First-principles data

evGW0 from r2SCAN run on NaH₂PO₄ (sodium dihydrogen orthophosphate) (#43) finished: evGW0 direct band gap = 9.97 eV
evGW0 from r2SCAN run on RbLiWO₄ (#9) finished: evGW0 direct band gap = 7.79 eV
evGW0 from r2SCAN run on chalcopyrite zinc tin diphosphide (#122) finished: evGW0 direct band gap = 1.80 eV; vs experiment: band gap 1.68 eV
evGW0 from r2SCAN run on Li4Pt5O12 (C2/c) finished: evGW0 direct band gap = 3.25 eV
evGW0 from PBE run on LiSbO₃ (lithium metaantimonate) (#148) finished: evGW0 direct band gap = 5.60 eV
evGW0 from PBE run on Cs₂Se (dicesium selenide) (#225) finished: evGW0 direct band gap = 4.23 eV
evGW0 from r2SCAN run on claudetite (As2O3) (P21/c) finished: evGW0 direct band gap = 6.39 eV; vs experiment: band gap 4.0 eV (monoclinic)
evGW0 from PBE run on cubic Ca₃PCl₃ finished: evGW0 direct band gap = 3.98 eV
evGW0 from PBE run on IrTeI (#156) finished: evGW0 direct band gap = 1.58 eV
evGW0 from r2SCAN run on Be₂B₂O₅ (#4) finished: evGW0 direct band gap = 12.34 eV
evGW0 from r2SCAN run on rock-salt baria (#225) finished: evGW0 direct band gap = 4.06 eV; vs experiment: smallest direct gap 3.98 eV (NaCl type, single crystal, 2 K, direct gap at X point)
evGW0 from r2SCAN run on SrScAlO4 (Pnma) finished: evGW0 direct band gap = 7.20 eV